DFT results

Crystal & Space group & Case & measured & Theory & Remark & Result \\
\hline
tetragonal TlSe & I4/mcm & - & volume = 28.02 Å³/atom (diffraction) & PBEsol & - & volume 27.6 Å^3/atom \\
monoclinic chromium tetraphosphide & C2/c, monoclinic & - & - & LAK & - & formation energy per atom -0.24 eV/atom \\
3R-silver gallium oxide & - & - & bulk modulus = 172 GPa (delafossite, powder, high-pressure X-ray diffraction) & optB88-vdW & - & B_0 143 GPa \\
alpha-chromia & - & - & Cr2O3 (corundum, R-3c): smallest direct gap = 3.2 eV (film, 300 K, UV-Vis-IR absorption) & r2SCAN & - & theoretical E_g (direct) 2.63 eV \\
KF & Fm-3m & - & shear modulus = 16.4 GPa, Young's modulus = 41 GPa, Poisson's ratio = 0.275 (isotropic average of measured elastic constants), C11 = 65.6 GPa (single crystal, 300 K), C12 = 15 GPa (rocksalt) & revTPSS & - & rigidity modulus μ of the isotropic aggregate 16.7 GPa; orientation-averaged Young's modulus 41.9 GPa; Poisson's ratio of a randomly oriented polycrystal 0.256; elastic stiffness c11 58.9 GPa; elastic stiffness c12 13.4 GPa; elastic stiffness c13 13.4 GPa \\
rock-salt NaCl & Fm-3m & - & volume = 22.19 Å³/atom (diffraction) & PET-OMat (a learned potential that was trained on PBE), at its own relaxed structure and not DFT's & - & volume 23.1 Å^3/atom \\
antifluorite K2Se & Fm-3m & on the r2SCAN+rVV10 structure & - & DD-r2SCANH with spin-orbit coupling & - & theoretical E_g 4.22 eV \\
β-manganese sulfide & - & - & - & revTPSS & in its own antiferromagnetic order & magnetic moment 0.00 μ_B/atom \\
Pd3Pb & Pm-3m & - & a = 4.036 Å (single crystal, powder X-ray diffraction) & revPBE & - & lattice constant a 4.140 angstrom \\
orthorhombic cesium tin iodide & Pnma, orthorhombic & - & volume = 43.59 Å³/atom (300 K, diffraction) & optB86b-vdW & it relaxed far from the starting structure & volume 45.5 Å^3/atom \\
cubic Li2ZnGe (lithium zinc germanide) & F-43m, cubic & - & a = 6.114 Å (cubic, single crystal, 173 K, single-crystal X-ray diffraction) & vdW-DF-cx & - & lattice constant a 6.113 angstrom \\
benitoite-type TiBaSi3O9 & - & - & - & r2SCAN+D4 & - & rigidity modulus μ of the isotropic aggregate 61.9 GPa; orientation-averaged Young's modulus 159 GPa; Poisson's ratio of a randomly oriented polycrystal 0.284; elastic stiffness c11 199 GPa; elastic stiffness c12 70.5 GPa; elastic stiffness c13 85.7 GPa \\
antiperovskite Ni3MgC & - & - & - & r2SCAN+D3 & - & volume 10.7 Å^3/atom \\
hexagonal close-packed osmium & - & - & longitudinal speed of sound = 5750 m/s (polycrystal, 293 K), transverse speed of sound = 3340 m/s, or 3.34 km/s (hcp), Debye temperature = 500 K (0 K) & revPBE & - & longitudinal sound velocity 5.77 km s⁻¹; transverse elastic wave velocity 3.42 km s⁻¹; Debye temperature θ_D 463 K \\
cyanospinel potassium tetracyanozincate & - & - & - & SCAN & - & rigidity modulus μ of the isotropic aggregate 4.33 GPa; orientation-averaged Young's modulus 12.1 GPa; Poisson's ratio of a randomly oriented polycrystal 0.397; elastic stiffness c11 27.7 GPa; elastic stiffness c12 15.7 GPa; elastic stiffness c13 15.7 GPa \\
monoclinic CuHgSe2O6 & P2_1/c, monoclinic & - & - & r2SCAN+rVV10 & - & formation energy per atom -0.79 eV/atom \\